With PBE, we obtain for Cr_V in monoclinic TiVSi4 (space group P21/m) (site fraction 1/4) an electronic density of states near the Fermi level (within about 0.4 eV) of 0.480 states/eV per atom, a degree of spin polarisation around EF of 10.30 %, a total spin moment per cell of 2.322 Bohr magnetons and a largest atomic spin magnetic moment of 1.531 Bohr magnetons.
With PBE, we obtain for a (100)-oriented D023-ZrGa3 surface (space group I4/mmm) (8.0 Å thin film) an electronic density of states near the Fermi level (within about 0.2 eV) of 0.358 states/eV per atom.
Calculations on V_Ge⁰ in trigonal ordered Si0.5Ge0.5 (space group P3m1) (supercell size: 36 atoms) with HSE06 yield a total spin moment per cell of 0.000 Bohr magnetons and a largest atomic spin magnetic moment of 0.001 Bohr magnetons.
Calculations on rhombohedral lanthanum iodide (space group R-3) with PBE+D3(BJ) yield a total (electronic + ionic) dielectric constant of 7.4.
With r2SCAN, we obtain for orthorhombic Ga4PN2As (space group Pmm2) (remark: doubtful: it includes the strain energy of another functional's geometry) a formation energy referenced to the Pmm2 phases of Ga4P3As and Ga4N3As of 139.7 meV/atom.
With PBEsol, we obtain for a (100)-oriented orthorhombic HfMoSi surface (space group Pnma) (10.4 Å thin film) an average nearest-neighbour interatomic distance of 2.552 Å, a vertical distance between the film's topmost and bottommost nuclei of 9.245 Å and a minimum interatomic distance of 2.403 Å.
With r2SCAN, we obtain for monoclinic scandium aluminate (space group C2/m) (remark: doubtful: it includes the strain energy of another functional's geometry) an E_f of -3.60 eV per atom.
With PBEsol, we obtain for V_O⁰ (next to 1 Ti and 1 Zr) in orthorhombic Ba3ZrTi2O9 (space group Cmm2) (supercell size: 30 atoms, reference: pure elements) a defect formation enthalpy ΔHf of 5.99 eV.
Calculations on As_S (next to 3 Zr) in hexagonal ZrMoS4 (space group P-6m2) (site fraction 1/16) with PBE+D3(BJ) yield an electronic density of states near the Fermi level (within about 0.4 eV) of 0.302 states/eV per atom.
Calculations on Cu substituting for Ni in Ni (space group Fm-3m) (1 in 27) with PBEsol yield a cell length a of 3.467 Å, an average of the 12 shortest interatomic distances from the doping site of 2.461 Å and a volumetric strain based on volume per atom of 0.319 %.
Calculations on the (001) surface of rock-salt ZrN (space group Fm-3m) (9.1 Å film) with PBE (remark: doubtful: it includes the strain energy of another functional's geometry) yield an E_surf of 1.38 J/m2.
Calculations on a (110)-oriented tetragonal ordered Sc0.5Al0.5N surface (space group P4/mmm) (6.4 Å thin film) with PET-MAD-S 1.6+D3(BJ) (machine-learned potential) yield an E_surf of 1.61 J/m2.
Calculations on spinel ZnFe2O4 (space group Fd-3m) with PW91 (remark: not the ground state) yield a net magnetization of 1.34 μB/atom.
Calculations on a (010)-oriented MnP-type platinum silicide surface (3.6 Å thin film) with PBEsol yield an E_surf of 1.39 J/m2.
With PBEsol, we obtain for Pt_Ir⁰ in monoclinic IrPtSi2 (space group P21/m) (supercell size: 32 atoms) an average outward displacement of the defect's nearest neighbors of 0.016 Å and a maximum host-atom displacement of 0.057 Å.
Calculations on a (110)-oriented orthorhombic Zn3SO2 surface (space group Cmc21) (10.2 Å thin film) with AM05 (remark: doubtful: it includes the strain energy of another functional's geometry) yield an E_surf of 0.72 J/m2.
With r2SCAN+rVV10, we obtain for V_Se⁰ (site 2 of 3) in trigonal ordered PtSe1.5Te0.5 (space group P-3m1) (supercell size: 36 atoms, reference: pure elements) (remark: doubtful: it includes the strain energy of another functional's geometry) a defect formation enthalpy ΔHf of 1.93 eV.
Calculations on Bi_Ge (next to 4 Si) in orthorhombic ordered Sn0.125Si0.375Ge0.5 (space group Amm2) (6.25% bismuth-substituted, -2.4% equibiaxial strain in (010) ∥ cubic {110}) with PBE yield a cell length a of 3.969 Å, a b lattice parameter of 8.414 Å, a c of 11.26 Å, an average of the 4 shortest interatomic distances from the doping site of 2.723 Å and a volumetric strain based on volume per atom of 2.187 %.
Calculations on a freestanding sheet of monoclinic TaWS2Se2 (space group Pm) (2 ML) with r2SCAN+rVV10 yield an electronic density of states near the Fermi level (within about 0.2 eV) of 0.449 states/eV per atom.
When GaSe (phase not stated) is measured, the ionisation energy is 5.4 eV. With HSE06@PBE, we obtain for a freestanding sheet of 2H β-gallium selenide (2 ML) an ionization energy of 5.86 eV.
As measured, GeSe (Pnma) has an electron affinity of 4.27 eV (ionisation energy less the band gap). With PBE0@PBE, we obtain for a freestanding sheet of alpha-germanium selenide (1 ML) a CBM depth below vacuum of 2.85 eV.
With LAK, we obtain for cubic ordered Sc0.75In0.25N (space group Pm-3m) a shear modulus (VRH average) of 140.7 GPa, a modulus of elasticity (Hill average) of 342.3 GPa, a formation energy referenced to the Fm-3m phases of InN and ScN of 46.05 meV/atom, an isotropic Poisson ratio (VRH) of 0.217, a vL (polycrystal) of 8.588 km s⁻¹ and an isotropic aggregate VS of 5.165 km s⁻¹.
Calculations on Li_i⁰ in rhombohedral carbon (space group R-3m) (supercell size: 36 atoms, reference: pure elements) with r2SCAN+rVV10 (remark: doubtful: it includes the strain energy of another functional's geometry) yield a defect formation enthalpy ΔHf of -0.78 eV.
With PBE, we obtain for Pb_Ga in cubic PtInGa (space group F-43m) (site fraction 1/8) a substitution energy of 0.74 eV.
Calculations on a (010)-oriented orthorhombic PtNiGe2 surface (space group Pmn21) (5.6 Å thin film) with PBE yield a work function of 4.50 eV.
With r2SCAN, we obtain for a (11-20)-oriented hexagonal titanium arsenide surface (space group P63/mmc) (7.2 Å thin film) a work function of 4.41 eV.
Calculations on hexagonal ordered Ta0.25Nb0.75N (space group P-6m2) with PBEsol yield an atomic volume of 10.4 Å3/atom.
With PBE+D3, we obtain for Au substituting for Zn in rock-salt ZnO (space group Fm-3m) (1 in 16) a total spin moment per cell of 0.969 Bohr magnetons and a largest atomic spin magnetic moment of 0.432 Bohr magnetons.
With PBEsol, we obtain for the (100) surface of TiMo5 (space group P2/m) (8.2 Å film) an E_surf of 3.51 J/m2.
With LDA, we obtain for a (110)-oriented orthorhombic TiTaGe2Si2 surface (space group F222) (8.5 Å thin film) (remark: doubtful: it includes the strain energy of another functional's geometry) an E_surf of 2.42 J/m2.
With PBE, we obtain for a (100)-oriented tetragonal YRu2Si2 surface (space group I4/mmm) (8.3 Å thin film) an electronic density of states near the Fermi level (within about 0.2 eV) of 0.700 states/eV per atom.
Calculations on a (110)-cut slab of mercury telluride (thickness of about 7 Å, with substitution of the outermost Te by S) with PBE yield an average nearest-neighbour interatomic distance of 2.656 Å, a distance between the outermost atomic planes of 4.267 Å and a substituent–host nearest-neighbor distance in the film of 2.598 Å.